Simulation summary

Within rigid-ion Morse (force field), Zr₂CaSrO₆ in P4/mmm is found to have a Hill shear modulus of 98.65 GPa, a Young's modulus (Voigt–Reuss–Hill average) of 251.0 GPa, a c11 of 414.9 GPa, a c12 of 68.58 GPa, a c13 of 67.54 GPa and a c33 of 415.5 GPa.
Ho2Co2Pb in P4/mbm was studied in PBE, where its unit cell dimension a equals 7.371 angstrom and its lattice parameter c equals 3.740 angstrom.
Sn2ZrTiO6 in Pmm2 was studied in r2SCAN (remark: doubtful), where its electron effective mass equals 1.34 m_0.
TiZrHfN₃ in C2/m was studied in MACE-MPA-0 (machine-learned potential), where its transverse elastic wave velocity in the polycrystal equals 3.854 km/s and its θ_D from elastic constants equals 570.8 K.
S in R3̄m was studied in PBE+D4, where its volume per atom equals 16.5 A^3/atom. Experimentally, S (Fddd) has a volume of 25.32 Å³/atom (diffraction).
Within PBE, VLaNaO₄ in I4mm (antiferromagnetic order between adjacent (101) planes) is found to have a max. atomic spin moment m_s of 0.778 Bohr magnetons and a ΔE with respect to the FM-initialized state of -7.03 meV per V atom.
InPd₂Sr₂ in C2/c (+1.6% uniaxial strain parallel to [001]) was studied in r2SCAN, where its volume per atom equals 25.8 A^3/atom. Experiment gives unstrained InPd2Sr2 (C2/c) a volume of 25.54 Å³/atom (diffraction).
Li2MgPb in P63/mmc was studied in PET-OMat-S (machine-learned potential), where its min. optical phonon freq. at Γ (imag. as negative) equals -66.75 1/cm.
Sn2GeSeTe2 in P21/m was studied in PET-OMat-S (machine-learned potential), where its volume per atom equals 29.8 A^3/atom.
Within PBE, K₂GeBr₆ in P4/mnc (constrained to the K₂SnBr₆ lattice) (remark: doubtful) is found to have a reciprocal of the direction-averaged inverse hole effective mass of 1.557 m_0.
Within WC, CoPdPt₂Si₄ in Pm is found to have a near-Fermi-level density of states (DOS, window half-width ≈ 0.2 eV) of 0.280 states/eV per atom.
1T-HfSe₂ in P3̄m1 (+1.6% axial strain along [112̄0] at fixed cross-section) was studied in GW (G₀W₀@PBE), where its calculated bandgap equals 0.94 eV. Experimentally, unstrained HfSe2 (CdI2 type, P-3m1) has a band gap of 1.13 eV (indirect, optical absorption).
Sr₂LiCBr in P4/mmm was studied in PBE, where its volume per atom equals 25.3 A^3/atom.
Within RPBE, LaMn₂SbBi in P3m1 is found to have a near-Fermi-level density of states (DOS, window half-width ≈ 0.2 eV) of 0.577 states/eV per atom, a near-E_F spin polarization of 6.64 % and a max. atomic spin moment m_s of 3.488 Bohr magnetons.
Within MACE-MPA-0 (machine-learned potential), Ca2RuNbO6 in P4/mmm is found to have a min. optical phonon freq. at Γ (imag. as negative) of -120.9 1/cm.
Y₂GeSiO₇ in Cm (+1.5% uniaxial strain parallel to [001]) was studied in LDA, where its calculated direct band gap equals 4.344 eV.